MoSe₂Te₂W (space group P6̄m2), -1.2% biaxial strain in the (0001) plane
functional: HSE06@PBE
theoretical lowest direct band-gap energy E_dir: 1.198 eV

LaPbAlSnO6 (space group F-43m)
functional: DFT-r2SCAN
theoretical lowest direct band-gap energy E_dir: 3.947 eV

silicon
functional: DFT-PBE
theoretical lowest direct band-gap energy E_dir: 2.548 eV
measured: smallest direct gap = 3.4 eV (300 K)

K2NiF4-type Ba₂S₄Zr
functional: HSE06@PBE
theoretical lowest direct band-gap energy E_dir: 1.763 eV

Bi3SbS6 (space group R3m)
functional: PBE+D3(BJ)
theoretical lowest direct band-gap energy E_dir: 0.442 eV

Ge₃N₂P₂ (space group P2₁/m)
functional: DFT (LDA)
theoretical lowest direct band-gap energy E_dir: 0.825 eV

MgPbO3 (space group R-3), at 5 GPa
functional: HSE06@PBE
theoretical lowest direct band-gap energy E_dir: 2.782 eV

cinnabar-type mercuric telluride
functional: GW (G0W0 from PBE)
theoretical lowest direct band-gap energy E_dir: 0.921 eV
measured: HgTe (F-43m): band gap = 0.0 eV (300 K)

alpha-Ga2O3 (space group R-3c), at 3 GPa
functional: HSE06@PBE
theoretical lowest direct band-gap energy E_dir: 4.830 eV
measured: Ga2O3 (α (corundum), R-3c) at ambient pressure: smallest direct gap = 5.3 eV

O₆SnTi₂ (space group C2), +0.5% biaxial strain in the (001) plane
functional: B3LYP+D3(BJ)-ATM
theoretical lowest direct band-gap energy E_dir: 5.607 eV

Al3GaO6 (space group Cm), +1.5% biaxial strain in the (010) plane
functional: HSE06@PBE
theoretical lowest direct band-gap energy E_dir: 5.492 eV
measured: Al3GaO6 (alloy, R-3c): band gap = 7.88 eV (film, XPS energy-loss onset)

ordered Mg₀.₅Zn₀.₅Te (space group P3m1), +4.5% biaxial strain in the (11-20) plane
functional: RPBE
theoretical lowest direct band-gap energy E_dir: 0.901 eV

rock-salt SrSe (space group Fm-3m)
functional: mBJ
theoretical lowest direct band-gap energy E_dir: 3.672 eV
measured: smallest direct gap = 4.47 eV (NaCl type, single crystal, 2 K, direct gap at X point)

Ge3SiO8 (space group P2/m)
functional: GW (G0W0 from PBE)
theoretical lowest direct band-gap energy E_dir: 4.629 eV

BaF₆GaLi (space group P3̄1c)
functional: HSE06@PBE
theoretical lowest direct band-gap energy E_dir: 8.395 eV

LiH2AlCO5 (space group Imma)
functional: DFT (LDA)
theoretical lowest direct band-gap energy E_dir: 5.204 eV